Computed values

| Crystal | Symmetry | Case | Theory | Remark | Result | expt. |
|---|---|---|---|---|---|---|
| rhombohedral BeZn4S3Se2 | R3m | - | HLE17 | - | direction-averaged hole mass m_h (harmonic mean) 0.520 m0 | - |
| orthorhombic HgZnSeTe | Pmn2_1 | -1% uniaxial strain along [100] | DFT-PBEsol | - | average DOS within approximately ±0.2 eV of the Fermi level 0.021 states/eV per atom; strain energy 0.465 meV per atom; stress along the uniaxial loading direction (positive for tension) -0.499 GPa | - |
| rhombohedral Nb2CSe2 | R-3m | +2% biaxial strain in the (0001) plane, other dimensions held | rev-vdW-DF2 | - | strain energy 12.05 meV per atom; direction-averaged in-plane stress σ_ip (positive for tension) 5.470 GPa | - |
| monoclinic NbV7B8 | C2 | +2% biaxial strain in the (001) plane | PET-MAD-S 1.6 (machine-learned potential) | - | mean atomic volume 10 Å³/atom | - |
| triclinic SrAsP2 | P-1 | on the lattice of BaAsP2 | B1WC | - | computed direct gap E_g,dir 1.732 eV | - |
| AgReO4 | I41cd | - | MACE-MPA-0+D3(BJ) (machine-learned potential) | without LO-TO splitting | highest-frequency Γ mode without LO–TO splitting 934 cm^-1 | AgReO4 (I41/a): highest zone-centre phonon = 943 cm⁻¹ (powder, Raman) |
| tetragonal NaAlSe2 | I-42d | on the lattice of AgAlSe2 | hybrid DFT (HSE06) | - | computed band gap 4.2 eV | - |
| Sr2GeTe4 | P21/m | - | DFT-PBEsol | - | formation enthalpy -0.9 eV atom⁻¹ | - |
| trigonal Pb5CdSeTe5 | P3m1 | - | WC | - | computed band gap 0.6 eV | - |
| tetragonal MnB | I4_1/amd | - | optB88-vdW | doubtful: it includes the strain energy of another functional's geometry | formation enthalpy -0.5 eV atom⁻¹ | MnB (Pnma): formation enthalpy = -75.3 kJ/mol (298 K) |
| cubic SiC2N4 | Pn-3m | +3.6% biaxial strain in the (111) plane, other dimensions held | G0W0+BSE | doubtful: the result may have an error that comes from the set-up or the analysis | energy of the lowest optically active exciton 5.394 eV; threshold energy for strong absorption (10 per micrometer) 5.322 eV; optical reflectivity at a wavelength of 589 nm 5.637 %; n(589 nm) 1.623 | - |
| COS | R3m | - | QSGW | - | computed band gap 9.4 eV | - |
| tetragonal CrCoAl | I4mm | - | WC | - | average DOS within approximately ±0.2 eV of the Fermi level 0.985 states/eV per atom; mean Fermi speed 1.591 10⁵ m/s | - |
| tetragonal SrPdZnAsSb | P4/nmm | - | MACE-MPA-0 (machine-learned potential) | without LO-TO splitting | highest-frequency Γ mode without LO–TO splitting 160 cm^-1 | - |
| orthorhombic CaIrGaSn | Cmc2_1 | at 2 GPa | OFR2 | - | average DOS within approximately ±0.2 eV of the Fermi level 0.469 states/eV per atom | - |
| cubic IrSn2 | Fm-3m | -0.8% biaxial strain in the (001) plane | hybrid DFT (HSE06) | - | computed band gap 0.0 eV | unstrained IrSn2 (Fm-3m): band gap = 0 eV (a metal, no gap) |
| tetragonal Ba2Ag4Sn3Bi | P-4m2 | - | PET-OMAD-S (machine-learned potential) | - | mean atomic volume 26 Å³/atom | - |
| rhombohedral SrFeSb2O6 | R3 | - | AK13 | - | largest atomic spin magnetic moment 3.702 μB | - |
| monoclinic Zn3Cd2S2Te3 | Cm | - | DFT (r2SCAN) | - | a-axis length 22.06 Å; length of lattice vector b 4.235 Å; lattice constant c 6.010 Å; mass density 5.327 g/cm3; average nearest-neighbor distance ⟨d_NN⟩ 2.509 Å; β angle of the conventional unit cell 105.6 deg | - |
| bcc V | - | +1% biaxial strain in the (111) plane | DFT (LDA) | - | average DOS within approximately ±0.2 eV of the Fermi level 1.794 states/eV per atom; mean Fermi speed 3.963 10⁵ m/s; strain energy -0.371 meV per atom; direction-averaged in-plane stress σ_ip (positive for tension) -0.339 GPa | - |
| hexagonal LaFCl2 | P6_3/mmc | +1.6% biaxial strain in the (0001) plane, other dimensions held | HSE06+D3 | doubtful: two programs disagree under rev-vdW-DF2 | computed direct gap E_g,dir 6.024 eV | - |
| galena (PbS) | - | +1% biaxial strain in the (110) plane | AM05 | - | strain energy 1.693 meV per atom; direction-averaged in-plane stress σ_ip (positive for tension) 1.030 GPa | - |
| orthorhombic CdZnSeTe | Pmm2 | - | DFT (r2SCAN) | - | compression modulus 51 GPa | - |
| Rh4AgCu | Amm2 | - | PET-OMat-S (machine-learned potential) | - | formation enthalpy 0.2 eV atom⁻¹ | - |